First-principles data

Task: estimate the HSE06@PBE result for zinc-blende AlAs (space group F-43m).
Answer: calculated band-gap energy 2.09 eV
In experiments on it, the band gap is 2.16 eV (298 K).

Q: What does PET-OMAD-S (machine-learned potential) give for hcp yttrium (space group P6_3/mmc) (P = 4 GPa)?
A: The elastic tensor component C44 is 22.58 GPa, the ν_VRH is 0.295, the aggregate compressional wave velocity VP is 3.839 km s⁻¹, the isotropic aggregate VS is 2.071 km s⁻¹ and the Debye temperature from elastic wave velocities is 225.6 K.
As measured, Y (P63/mmc) at ambient pressure has a C44 of 24.31 GPa and a Poisson's ratio of 0.243 (polycrystal, 295 K). As measured, Y (hexagonal, P63/mmc) at ambient pressure has a Debye temperature of 214 K. As measured, Y (α, P63/mmc) at ambient pressure has a longitudinal speed of sound of 4280 m/s and a transverse speed of sound of 2.42 km/s.

Q: What does DFT-LDA give for zinc-blende CdTe (space group F-43m) (+2% biaxial strain in the (001) plane)?
A: The frequency of the lowest Γ-point optical mode (negative values denote imaginary frequencies) is 143.0 cm^-1.

Task: estimate the GGA-PBEsol result for L10 ZnPt.
Answer: (ρλ)_avg over directions 10.40 10⁻¹⁶ Ω m², ρλ figure of merit for basal-plane transport 12.56 10⁻¹⁶ Ω m², product of resistivity and electron mean free path along the c direction 7.736 10⁻¹⁶ Ω m², ν_VRH 0.338, aggregate compressional wave velocity VP 4.423 km s⁻¹ and isotropic aggregate VS 2.190 km s⁻¹

Task: estimate the GGA-PBEsol result for SnAg (space group P-3m1).
Answer: frequency of the lowest Γ-point optical mode (negative values denote imaginary frequencies) 21.30 cm^-1

Q: What does PET-OMAD-S (machine-learned potential) give for PdLa (space group Cmcm) (remark: doubtful: it relaxed to a cell whose proportions differ from the given one's by over 8%)?
A: The average volume per atom is 24.6 Å3/atom.

Task: estimate the GGA-PBEsol result for AgCuBr2 (space group P4/mmm).
Answer: bulk elastic modulus 58 GPa

Task: estimate the r²SCAN result for W2TiTa (space group P4/mmm).
Answer: bulk elastic modulus 229 GPa

Q: What does r²SCAN+SOC give for WC-type zirconium monotelluride (-1.2% [0001] uniaxial strain) (remark: doubtful)?
A: The DOS within ~0.2 eV of EF is 0.146 states/eV per atom.

Q: What does r²SCAN give for GaAl2SbAs2 (space group I-4m2)?
A: The average volume per atom is 25.0 Å3/atom.

Q: What does GGA-PBE give for 3R-silver indium oxide (biaxial ε∥ = -1%, (0001) plane)?
A: The calculated minimum direct energy gap is 1.061 eV.
Experiment gives unstrained AgInO2 (3-layer polytype, R-3m) a smallest direct gap of 3.0 eV (powder, diffuse reflectance).

Task: estimate the PET-MAD-S 1.6 (machine-learned potential) result for AlB2N2P (space group I-4m2) (-2.4% uniaxial strain along [100]).
Answer: average volume per atom 9.2 Å3/atom

Q: What does HSE06@PBE give for Bi2Mg2Ca (space group P-3m1) (P = 4 GPa)?
A: The calculated band-gap energy is 1.08 eV.

Q: What does GW (G₀W₀@PBEsol) give for indium phosphide (biaxial ε∥ = +0.75%, (111) plane)?
A: The calculated band-gap energy is 1.04 eV.
In experiments on unstrained InP (cubic (-43m), F-43m), the band gap is 1.35 eV.

Q: What does GGA-PBEsol give for NiAs-type PtSb?
A: The frequency of the lowest Γ-point optical mode (negative values denote imaginary frequencies) is 53.44 cm^-1, the phonon-induced electrical resistivity parallel to the basal plane at 300 K is 15.62 micro-ohm cm and the electron mean free path at 300 K is 6.709 nm.

Q: What does DFT-LDA give for CoVSi (space group F-43m)?
A: The heat of formation is -0.65 eV per atom.

Task: estimate the PET-MAD-S 1.6 (machine-learned potential) result for InAl2BN4 (space group P-42m) (+1% uniaxial strain along [001]).
Answer: average volume per atom 10.3 Å3/atom

Q: What does LAK give for L12 scandium trialuminide (space group Pm-3m) (P = 5 GPa)?
A: The DOS within ~0.2 eV of EF is 0.265 states/eV per atom and the mean Fermi speed is 8.907 10⁵ m/s.

Task: estimate the revPBE result for Rb4BrF3 (space group Pm-3m) (remark: doubtful: the cell and its end members may not have kept one structure).
Answer: energy relative to the composition-weighted average of RbF and RbBr in their Fm-3m forms 144.5 meV atom⁻¹

Task: estimate the GGA-PBEsol result for γ-CuI (space group F-43m) (remark: without LO-TO splitting).
Answer: maximum zone-center phonon frequency (no LO-TO splitting) 146 cm^-1
In experiments on CuI (F-43m), the highest zone-centre phonon is 133 cm⁻¹ (single crystal, 80 K, Raman).

Q: What does PET-MAD-S 1.6 (machine-learned potential) give for GaBP2 (space group P-4m2) (biaxial ε∥ = -1.5%, (001) plane)?
A: The elastic strain energy is 5.089 meV atom⁻¹ and the average of the two in-plane principal stresses (tension taken as positive) is -3.561 GPa.

Q: What does PET-OMAD-S (machine-learned potential) give for Pb (space group Fm-3m)?
A: The average volume per atom is 30.1 Å3/atom.
Measurements on Pb (Fm-3m) find a volume of 30.32 Å³/atom (diffraction).

Task: estimate the SevenNet-0 (machine-learned potential) result for AlCuAgNb (space group P4mm) (remark: doubtful: it relaxed to a cell whose proportions differ from the given one's by over 8%).
Answer: elastic tensor component C44 83.62 GPa, ν_VRH 0.388, aggregate compressional wave velocity VP 4.935 km s⁻¹, isotropic aggregate VS 2.112 km s⁻¹ and Debye temperature from elastic wave velocities 288.9 K

Task: estimate the GGA-PBEsol result for AlGa2P2As (space group I-4m2) (remark: doubtful).
Answer: me* 0.35 m₀

Q: What does vdW-DF-cx give for InScN2 (space group R-3m)?
A: The reciprocal of the direction-averaged inverse hole effective mass is 0.413 m₀.

Task: estimate the GGA-PBEsol result for fcc calcium (space group Fm-3m).
Answer: bulk elastic modulus 18 GPa
Measurements on it find a bulk modulus of 17.2 GPa.

Q: What does PET-OMat-S (machine-learned potential) give for In3BN4 (space group R-3m)?
A: The heat of formation is 0.69 eV per atom.

Q: What does GFN1-xTB (tight binding) give for Al2GaP2As (space group I-4m2)?
A: The bulk elastic modulus is 68 GPa.

Task: estimate the PBE0 result for gallium arsenide.
Answer: calculated band-gap energy 1.93 eV
Experimentally, it has a band gap of 1.35 eV (direct).

Task: estimate the r²SCAN result for fluorite-type Sn2Pt.
Answer: electron-phonon coupling constant λ 0.338 and electron mean free path at 300 K 14.17 nm

Q: What does PBE+D3(BJ) give for AlInP2 (space group P-4m2) (biaxial ε∥ = +0.8%, (100) plane)?
A: The me* is 0.32 m₀.

Task: estimate the PET-OMat-S (machine-learned potential) result for B2AsSb (space group R3m) (at 4 GPa).
Answer: κl,avg (300 K) 282.6 W/m·K, lattice contribution to the thermal conductivity normal to the c axis at 300 K 326.0 W/m·K, lattice thermal conductivity κL along c at 300 K 195.7 W/m·K and lattice thermal conductivity (κxx + κyy + κzz)/3 at 300 K with one isotope per element 345.9 W/m·K